Simulation summary

| Formula | Space group | expt. | Method | Result |
|---|---|---|---|---|
| Cr$_3$RbS$_5$ | C2/m, No. 12 | - | r2SCAN shifted to the HSE06 gap | zero-frequency electronic refractive index 2.71; ε$_{inf}$ 7.36; n(589 nm) 3.05; static electronic birefringence 0.158; birefringence at 589 nm 0.234; absorption threshold for vertical transitions at α = 1 μm⁻¹ 2.56 eV |
| Bi$_2$PmCs$_3$Te$_6$ | C2/m, No. 12 | - | r2SCAN+rVV10 shifted to the HSE06 gap | zero-frequency electronic refractive index 2.95; ε$_{inf}$ 8.73; n(589 nm) 3.65; static electronic birefringence 0.279; birefringence at 589 nm 0.686; absorption threshold for vertical transitions at α = 1 μm⁻¹ 2.46 eV |
| TiLaO$_3$ | R$\bar{3}$c, No. 167 | - | r2SCAN+U shifted to the HSE06 gap | zero-frequency electronic refractive index 2.29; ε$_{inf}$ 5.24; n(589 nm) 2.49; static electronic birefringence 0.071; birefringence at 589 nm 0.150; absorption threshold for vertical transitions at α = 1 μm⁻¹ 2.43 eV |
| gamma-Si$_3$N$_4$ | - | Si3N4 (P63/m): electronic permittivity = 4; Si3N4 (amorphous): refractive index = 2 (at 1060 nm, 298 K) | r2SCAN shifted to the HSE06 gap | zero-frequency electronic refractive index 2.16; ε$_{inf}$ 4.65; n(589 nm) 2.19; Abbe number V$_d$ 58; absorption threshold for vertical transitions at α = 1 μm⁻¹ 5.89 eV; calculated excess of the optical onset over the energy gap 1.14 eV |
| Ge1 K2 Te4 Zn1 | I-42m | - | r2SCAN+rVV10 shifted to the HSE06 gap | zero-frequency electronic refractive index 2.72; ε$_{inf}$ 7.37; n(589 nm) 3.38; static electronic birefringence 0.353; birefringence at 589 nm 0.514; absorption threshold for vertical transitions at α = 1 μm⁻¹ 1.87 eV |
| Cl8 Cu1 Mn2 Tl1 | P-3 | - | r2SCAN+U+rVV10 shifted to the HSE06 gap | zero-frequency electronic refractive index 2.84; ε$_{inf}$ 8.09; n(589 nm) 1.49; static electronic birefringence 0.306; birefringence at 589 nm 0.018; absorption threshold for vertical transitions at α = 1 μm⁻¹ 0.94 eV |
| ScCmGe$_2$O$_7$ | C2, No. 5 | - | r2SCAN shifted to the HSE06 gap | zero-frequency electronic refractive index 1.84; ε$_{inf}$ 3.38; n(589 nm) 1.86; static electronic birefringence 0.051; birefringence at 589 nm 0.054; Abbe number V$_d$ 49 |
| HoICl$_2$ | C2/m, No. 12 | - | r2SCAN+rVV10 shifted to the HSE06 gap | zero-frequency electronic refractive index 1.87; ε$_{inf}$ 3.50; n(589 nm) 1.92; static electronic birefringence 0.096; birefringence at 589 nm 0.113; Abbe number V$_d$ 26 |
| RbTl2Rh3F12 | R-3m | - | r2SCAN shifted to the HSE06 gap | zero-frequency electronic refractive index 1.81; ε$_{inf}$ 3.27; n(589 nm) 1.87; static electronic birefringence 0.014; birefringence at 589 nm 0.043; Abbe number V$_d$ 16 |
| CsK2HgF6 | P21/c | - | r2SCAN shifted to the HSE06 gap | zero-frequency electronic refractive index 1.60; ε$_{inf}$ 2.54; n(589 nm) 1.69; static electronic birefringence 0.100; birefringence at 589 nm 0.146; absorption threshold for vertical transitions at α = 1 μm⁻¹ 1.66 eV |
| C$_{12}$H$_{22}$Cl$_2$MgN$_{10}$O$_6$ | P$\bar{1}$, No. 2 | - | r2SCAN+rVV10 shifted to the HSE06 gap | zero-frequency electronic refractive index 1.71; ε$_{inf}$ 2.92; n(589 nm) 1.75; static electronic birefringence 0.373; birefringence at 589 nm 0.428; Abbe number V$_d$ 22 |
| Cs2Cu2F7 | C2/m | - | r2SCAN shifted to the HSE06 gap | zero-frequency electronic refractive index 2.21; ε$_{inf}$ 4.88; static electronic birefringence 1.443; birefringence at 589 nm 1.722; absorption threshold for vertical transitions at α = 1 μm⁻¹ 1.13 eV; calculated excess of the optical onset over the energy gap 0.00 eV |
| Np$_2$KCs$_3$Te$_6$ | C2/m, No. 12 | - | r2SCAN+rVV10 shifted to the HSE06 gap | zero-frequency electronic refractive index 2.45; ε$_{inf}$ 5.99; n(589 nm) 2.92; static electronic birefringence 0.170; birefringence at 589 nm 0.552; absorption threshold for vertical transitions at α = 1 μm⁻¹ 1.79 eV |
| Ag$_2$TeI$_4$ | I4/m, No. 87 | - | r2SCAN+rVV10 shifted to the HSE06 gap | zero-frequency electronic refractive index 2.61; ε$_{inf}$ 6.82; n(589 nm) 2.97; static electronic birefringence 0.633; birefringence at 589 nm 0.960; absorption threshold for vertical transitions at α = 1 μm⁻¹ 2.59 eV |
| KSe3 | C2 | - | r2SCAN+rVV10 shifted to the HSE06 gap | zero-frequency electronic refractive index 2.74; ε$_{inf}$ 7.50; n(589 nm) 3.44; static electronic birefringence 0.884; birefringence at 589 nm 2.031; absorption threshold for vertical transitions at α = 1 μm⁻¹ 1.22 eV |
| Re$_2$AgTlO$_8$ | C2/m, No. 12 | - | r2SCAN+rVV10 shifted to the HSE06 gap | zero-frequency electronic refractive index 2.06; ε$_{inf}$ 4.24; n(589 nm) 2.12; static electronic birefringence 0.063; birefringence at 589 nm 0.078; Abbe number V$_d$ 25 |
| Cs3Li2CeCl9 | P-3m1 | - | r2SCAN+rVV10 shifted to the HSE06 gap | zero-frequency electronic refractive index 1.77; ε$_{inf}$ 3.12; n(589 nm) 1.84; static electronic birefringence 0.019; birefringence at 589 nm 0.039; absorption threshold for vertical transitions at α = 1 μm⁻¹ 2.51 eV |
| MgV$_4$O$_{20}$P$_4$ | P1, No. 1 | - | r2SCAN+U shifted to the HSE06 gap | zero-frequency electronic refractive index 1.98; ε$_{inf}$ 3.93; n(589 nm) 2.08; static electronic birefringence 0.125; birefringence at 589 nm 0.140; absorption threshold for vertical transitions at α = 1 μm⁻¹ 2.29 eV |
| CoCu$_2$SiO$_5$ | C2/m, No. 12 | - | r2SCAN+U shifted to the HSE06 gap | zero-frequency electronic refractive index 1.90; ε$_{inf}$ 3.61; n(589 nm) 1.96; static electronic birefringence 0.061; birefringence at 589 nm 0.068; Abbe number V$_d$ 17 |
| V2MoSe4S2 | P3m1 | - | r2SCAN+rVV10 shifted to the HSE06 gap | zero-frequency electronic refractive index 3.65; ε$_{inf}$ 13.3; n(589 nm) 3.72; static electronic birefringence 0.877; birefringence at 589 nm 1.248; absorption threshold for vertical transitions at α = 1 μm⁻¹ 1.16 eV |
| Bi$_2$Sr$_6$PN | P2$_1$/c, No. 14 | - | r2SCAN shifted to the HSE06 gap + spin-orbit coupling | zero-frequency electronic refractive index 3.05; ε$_{inf}$ 9.31; n(589 nm) 3.63; static electronic birefringence 0.038; birefringence at 589 nm 0.026; absorption threshold for vertical transitions at α = 1 μm⁻¹ 0.84 eV |
| K4 N8 U3 Zn1 | R-3m | - | r2SCAN shifted to the HSE06 gap | zero-frequency electronic refractive index 2.47; ε$_{inf}$ 6.12; n(589 nm) 2.66; static electronic birefringence 0.487; birefringence at 589 nm 0.628; absorption threshold for vertical transitions at α = 1 μm⁻¹ 2.64 eV |
| NpSeF | P-6m2 | - | r2SCAN shifted to the HSE06 gap | zero-frequency electronic refractive index 2.56; ε$_{inf}$ 6.55; n(589 nm) 2.56; static electronic birefringence 0.346; birefringence at 589 nm 0.149; absorption threshold for vertical transitions at α = 1 μm⁻¹ 1.44 eV |
| PmPrTl$_2$S$_4$ | P2/m, No. 10 | - | r2SCAN+rVV10 shifted to the HSE06 gap | zero-frequency electronic refractive index 2.58; ε$_{inf}$ 6.65; n(589 nm) 2.77; static electronic birefringence 0.027; birefringence at 589 nm 0.036; absorption threshold for vertical transitions at α = 1 μm⁻¹ 2.98 eV |
| alpha-V$_2$Sr$_2$O$_7$ | - | - | r2SCAN shifted to the HSE06 gap | zero-frequency electronic refractive index 1.93; ε$_{inf}$ 3.73; n(589 nm) 1.98; static electronic birefringence 0.056; birefringence at 589 nm 0.061; Abbe number V$_d$ 30 |
| NiSb2F8·6H2O | P21/c | - | r2SCAN+U+rVV10 shifted to the HSE06 gap | zero-frequency electronic refractive index 1.56; ε$_{inf}$ 2.44; n(589 nm) 1.58; static electronic birefringence 0.047; birefringence at 589 nm 0.051; Abbe number V$_d$ 52 |
| AgYCaTeSe$_2$ | Cmcm, No. 63 | - | r2SCAN+rVV10 shifted to the HSE06 gap | zero-frequency electronic refractive index 2.70; ε$_{inf}$ 7.28; n(589 nm) 2.97; static electronic birefringence 0.011; birefringence at 589 nm 0.056; absorption threshold for vertical transitions at α = 1 μm⁻¹ 2.52 eV |
| CuMn$_2$P$_3$O$_{12}$ | P$\bar{1}$, No. 2 | - | r2SCAN+U shifted to the HSE06 gap | zero-frequency electronic refractive index 1.97; ε$_{inf}$ 3.87; n(589 nm) 2.09; static electronic birefringence 0.102; birefringence at 589 nm 0.122; absorption threshold for vertical transitions at α = 1 μm⁻¹ 2.63 eV |
| IrAcBa$_2$O$_6$ | C2/m, No. 12 | - | r2SCAN shifted to the HSE06 gap | zero-frequency electronic refractive index 2.26; ε$_{inf}$ 5.13; n(589 nm) 2.46; static electronic birefringence 0.124; birefringence at 589 nm 0.256; absorption threshold for vertical transitions at α = 1 μm⁻¹ 1.53 eV |
| C22H14BrN3 | Cc | - | r2SCAN+rVV10 shifted to the HSE06 gap | zero-frequency electronic refractive index 1.91; ε$_{inf}$ 3.63; n(589 nm) 2.01; static electronic birefringence 0.503; birefringence at 589 nm 0.654; Abbe number V$_d$ 8.6 |
| C15H13F | Cc | - | r2SCAN+rVV10 shifted to the HSE06 gap | zero-frequency electronic refractive index 1.80; ε$_{inf}$ 3.24; n(589 nm) 1.86; static electronic birefringence 0.165; birefringence at 589 nm 0.202; Abbe number V$_d$ 19 |
| C$_{17}$H$_{13}$NOS$_2$ | P$\bar{1}$, No. 2 | - | r2SCAN+rVV10 shifted to the HSE06 gap | zero-frequency electronic refractive index 2.00; ε$_{inf}$ 4.00; n(589 nm) 2.21; static electronic birefringence 0.553; birefringence at 589 nm 0.931; absorption threshold for vertical transitions at α = 1 μm⁻¹ 2.63 eV |